First-principles data

- ZrNbAs2 [P63mc]: SevenNet-l3i5 (machine-learned potential) (remark: without LO-TO splitting) highest optical phonon frequency at Γ 261 cm⁻¹
- beta-Y2Si2O7: r2SCAN+D3(BJ) (remark: without LO-TO splitting) highest optical phonon frequency at Γ 1087 cm⁻¹
- NaAlI4 [I-4]: PBEsol (remark: without LO-TO splitting) highest optical phonon frequency at Γ 334 cm⁻¹
- SrIn5 [F-43m]: LDA (remark: without LO-TO splitting) highest optical phonon frequency at Γ 184 cm⁻¹
- CaAl2S4 [I422]: LDA (remark: without LO-TO splitting) highest optical phonon frequency at Γ 515 cm⁻¹
- CuPN2 [I-42d], +0.8% uniaxial strain along [001]: PBEsol (remark: without LO-TO splitting) highest optical phonon frequency at Γ 974 cm⁻¹
- BaB2GeO6 [R-3]: r2SCAN (remark: without LO-TO splitting) highest optical phonon frequency at Γ 1240 cm⁻¹
- InGa3PSb3 [Cm]: r2SCAN (remark: without LO-TO splitting) highest optical phonon frequency at Γ 246 cm⁻¹
- Ca3RhC4 [C2/m]: PBEsol (remark: without LO-TO splitting) highest optical phonon frequency at Γ 1683 cm⁻¹
- Ru2CuPtO8 [Immm], biaxially strained by -1.5% in the (100) plane, cell otherwise fixed: r2SCAN (remark: without LO-TO splitting) highest optical phonon frequency at Γ 781 cm⁻¹
- K2NiF4-type Ca2SiO4: r2SCAN (remark: without LO-TO splitting) highest optical phonon frequency at Γ 742 cm⁻¹
- ZrIrNiSi2 [I-4m2]: HSE06 (remark: without LO-TO splitting) highest optical phonon frequency at Γ 555 cm⁻¹
- ordered GaP0.25Sb0.75 [P3m1], keeping the In4PSb3 lattice: PET-OMat-S (machine-learned potential) (remark: without LO-TO splitting) highest optical phonon frequency at Γ 254 cm⁻¹
- Sc2RuAgC [P4/mmm]: vdW-DF2 (remark: without LO-TO splitting) highest optical phonon frequency at Γ 677 cm⁻¹
- NbMoPd [P4/nmm], +2% biaxial strain in the (001) plane, other dimensions held: CHGNet 0.3.0 (machine-learned potential) (remark: without LO-TO splitting) highest optical phonon frequency at Γ 128 cm⁻¹
- BaTiSe3 [P4mm]: WC (remark: without LO-TO splitting) highest optical phonon frequency at Γ 260 cm⁻¹
- AgNCO [P21/m], -4.5% uniaxial strain parallel to [100]: r2SCAN+D3(BJ) (remark: without LO-TO splitting) highest optical phonon frequency at Γ 2252 cm⁻¹; vs experiment: unstrained AgNCO (P21/m): highest zone-centre phonon 2152 cm⁻¹ (powder, FT-IR absorption)
- MgPb2Sn2S5 [Imm2]: r2SCAN (remark: without LO-TO splitting) highest optical phonon frequency at Γ 267 cm⁻¹
- Mn2CoGa [F-43m], biaxially strained by +1.6% in the (111) plane: SevenNet-l3i5 (machine-learned potential) (remark: without LO-TO splitting) highest optical phonon frequency at Γ 223 cm⁻¹
- VAl [Cmmm]: PBEsol (remark: without LO-TO splitting) highest optical phonon frequency at Γ 334 cm⁻¹
- BaBi2Se4 [R-3m]: r2SCAN+rVV10 (remark: without LO-TO splitting) highest optical phonon frequency at Γ 175 cm⁻¹
- CdNiOS [P4/nmm]: MACE-MPA-0 (machine-learned potential) (remark: without LO-TO splitting) highest optical phonon frequency at Γ 546 cm⁻¹
- Cd5ZnSSe5 [R3], biaxially strained by +1% in the (0001) plane: r2SCAN (remark: without LO-TO splitting) highest optical phonon frequency at Γ 265 cm⁻¹
- ordered Al0.25In0.25Ga0.5As0.75Sb0.25 [Amm2], biaxially strained by +3% in the (001) plane: r2SCAN (remark: without LO-TO splitting) highest optical phonon frequency at Γ 309 cm⁻¹